DFT results

According to DD-PBE0, IF (P2_1/c) has a calculated band gap E_g of 2.61 eV.

According to HSE, Sc4Al3N7 (R3m) has a calculated band gap E_g of 1.35 eV.

According to mTASK, Al4NP2As (Pm) (same cell size and shape as Ga4NP2As) has a calculated band gap E_g of 1.12 eV.

According to DD-r2SCANH, chalcopyrite MgSiP2 has a calculated band gap E_g of 2.23 eV. As measured, it has a band gap of 2.03 eV (chalcopyrite, 298 K, pseudodirect, E perpendicular to c, photoconductivity).

At the r2SCAN+D3(BJ) level, SbS (P-3m1) (+2.25% [11-20]/[0001] shear strain) shows a calculated band gap E_g of 0.00 eV.

According to DD-r2SCANH, AuAlS2 (R-3m) has a calculated band gap E_g of 2.78 eV.

At the AM05 level, LaZn2GaAl (Imm2) shows a calculated band gap E_g of 0.00 eV.

According to SOGGA, Ti5Ru (Cmmm) has a calculated band gap E_g of 0.00 eV.

According to HSE, Ga2AlP3 (P3m1) has a calculated band gap E_g of 2.19 eV.

At the AM05 level, TiCuAl (Immm) shows a calculated band gap E_g of 0.00 eV.

At the CAM-B3LYP level, Bi2WO6 (Aea2) (uniaxial strain ε = -2.25% along [010]) shows a calculated band gap E_g of 6.23 eV.

At the HISS level, Ag2SnSTe2 (Cmc2_1) shows a calculated band gap E_g of 1.04 eV.

At the RS-DDH level, CaF2 (P4_2/mnm) shows a calculated band gap E_g of 11.88 eV. Experiment gives CaF2 (fluorite, Fm-3m) a band gap of 12.0 eV.

According to GGA-PBEsol, Rb2Sn2PSb (P3m1) has a calculated band gap E_g of 0.34 eV.

According to HSE, MoN2 (P-6m2) (-3% equibiaxial strain in (0001), other strain components zero) has a calculated band gap E_g of 1.58 eV.

According to LDA+SOC, VRh (Pm-3m) has a calculated band gap E_g of 0.00 eV.

At the r²SCAN level, CaZnO2 (P3_121) shows a calculated band gap E_g of 2.92 eV.

According to HSE, HfSeH2 (Pmn2_1) has a calculated band gap E_g of 0.64 eV.

According to WC, ordered PbSe0.5Te0.5 (R-3m) has a calculated band gap E_g of 0.50 eV. Measurements on PbSe0.5Te0.5 (alloy, Fm-3m) find a band gap of 0.3 eV (300 K, optical gap).

At the HSE12 level, Mg3TaN3 (Cmcm) ((100)-plane biaxial strain: +2%) shows a calculated band gap E_g of 0.28 eV.

At the N12-SX level, Ni2As (P4/nmm) shows a calculated band gap E_g of 0.00 eV.

According to HSE, ZnSiN2 (I-42d) ((001)-plane biaxial strain: +2.4%) has a calculated band gap E_g of 4.47 eV.

According to r²SCAN, CoPdNi4 (Cmmm) has a calculated band gap E_g of 0.00 eV.

At the r²SCAN level, GeSiC (P3m1) (uniaxial strain ε = -1% along [0001]) shows a calculated band gap E_g of 0.00 eV.